Calculated properties

Q: What does our DFT code (r2SCAN) give for ZnTe doped to 10^18.15 cm⁻³ with phosphorus and grown at 485 °C with the anion chemical potential a fraction 0.42 of the way from the anion-poor to the anion-rich limit (remark: an upper limit)?
A: The log10 of the compensating charge per cm³ is 12.

Q: What does PBE give for TaNb (P4/mmm)?
A: The formation energy is 0.16 eV/atom.

Task: estimate the r2SCAN result for CaO2 (calcium dioxide) (C2/c, No. 15).
Answer: volume 12.7 Å³/atom

Task: estimate the HSE06 result for Rb2CuHS2 (P21/m).
Answer: calculated band gap 2.75 eV

Q: What does r2SCAN+rVV10 give for LaPt2B (P6222)?
A: The magnetic moment is 0.00 μB/atom.

Q: What does r2SCAN+rVV10 give for WRe2Se4 (P-1)?
A: The formation energy is -0.49 eV/atom.

Q: What does r2SCAN give for La2PO2 (P-1)?
A: The energy above competing phases is 35 meV/atom.

Q: What does DD-r2SCANH with spin-orbit coupling give for layered antiperovskite Li7O2Br3 (I4/mmm)?
A: The calculated band gap is 7.58 eV.

Task: estimate the r2SCAN+rVV10 result for a (010) slab of beta-NiZrH (Cmcm, No. 63) (spin-paired calculation).
Answer: work function 3.73 eV

Task: estimate the PET-OMat corrected by r2SCAN+rVV10, by classical dynamics result for ErNaCl4 (P2/c, No. 13) (element: Na, temperature: 600, vacancies: 2) (remark: an upper limit).
Answer: log10 of Na's tracer diffusion coefficient (or its upper limit) at 600 K with 2% of its sites empty, in dynamics under a potential corrected by DFT -7.36 cm²/s and log ionic conductivity of Na (or its upper limit) at 600 K with 2% of its sites empty -2.72 log₁₀ of S/cm

Q: What does HSE06 give for Ruddlesden-Popper Ba2SnO4 (I4/mmm)?
A: The calculated band gap is 4.46 eV.

Task: estimate the RPBE with the computational hydrogen electrode result for Pt(111).
Answer: overpotential of oxygen reduction 0.524 V and overpotential of hydrogen evolution 0.17 V

Task: estimate the r2SCAN result for a (001) slab of MnWB (Pnma, No. 62).
Answer: work function 4.10 eV

Task: estimate the VASP (PBEsol) result for lithium-doped Cu2O with a dopant concentration of 10^19.6 cm⁻³, grown at 900 °C with anion share 0 and a hydrogen partial pressure of 10^0 bar (remark: hydrogen from H2 or its compound with the anion, whichever gives it the lower chemical potential).
Answer: acceptor level 0.145 eV

Q: What does r2SCAN+rVV10 give for Bi2Mg2Sr (P-3m1, No. 164)?
A: The volume is 31.6 Å³/atom.

Q: What does HSE06 give for baddeleyite-type niobium(V) oxynitride (P2_1/c, No. 14)?
A: The calculated band gap is 2.74 eV.
As measured, NbON (P21/c) has a band gap of 2.1 eV (film).